Calculated properties

According to HSEsol, NbNiCo4 (F-43m) has an average volume per atom of 11.9 A^3/atom.
At the MS-PBEl level, B1 TaC (biaxially strained by -1% in the (110) plane) shows an average volume per atom of 10.9 A^3/atom. As measured, unstrained TaC (Fm-3m) has a volume of 11.04 Å³/atom (diffraction).
At the DFT-r2SCAN level, FeAsO4 (I41md) (remark: doubtful: the cell isn't fully relaxed) shows an average volume per atom of 9.6 A^3/atom. As measured, FeAsO4 (P21/c) has a volume of 12.36 Å³/atom (diffraction).
According to DFT-r2SCAN, Zn3GaAlS6 (R3m) has an average volume per atom of 19.4 A^3/atom.
According to rVV10, TlHgFCl2 (P21/m) has an average volume per atom of 25.3 A^3/atom.
According to DFT-PBEsol, Y2H2SOSe2 (Pm) has an average volume per atom of 18.1 A^3/atom.
According to DFT-r2SCAN, RbKPtF6 (P312) has an average volume per atom of 20.3 A^3/atom.
At the DFT-r2SCAN level, AuCuIn2Te4 (I-42m) shows an average volume per atom of 31.8 A^3/atom.
According to DFT (LDA), ZnCd4S2Se3 (R3m) has an average volume per atom of 24.8 A^3/atom.
At the SG4 level, V2MoRh (Fm-3m) shows an average volume per atom of 13.6 A^3/atom.
At the HISS level, LaCo3Pd2 (Cmmm) shows an average volume per atom of 17.7 A^3/atom.
According to DFT-PBEsol, W3Mo6Mn2Cr (Imm2) has an average volume per atom of 14.3 A^3/atom.
According to DFT-r2SCAN, AuPd2 (I4/mmm) has an average volume per atom of 15.8 A^3/atom.
According to DFT (LDA), Hf2CuGa (Fm-3m) has an average volume per atom of 16.5 A^3/atom.
At the DFT-r2SCAN level, ordered AlAs0.5Sb0.5 (R3m) shows an average volume per atom of 26.1 A^3/atom.
According to DFT-r2SCAN, HfZrTi2N4 (I4/mmm) has an average volume per atom of 10.8 A^3/atom.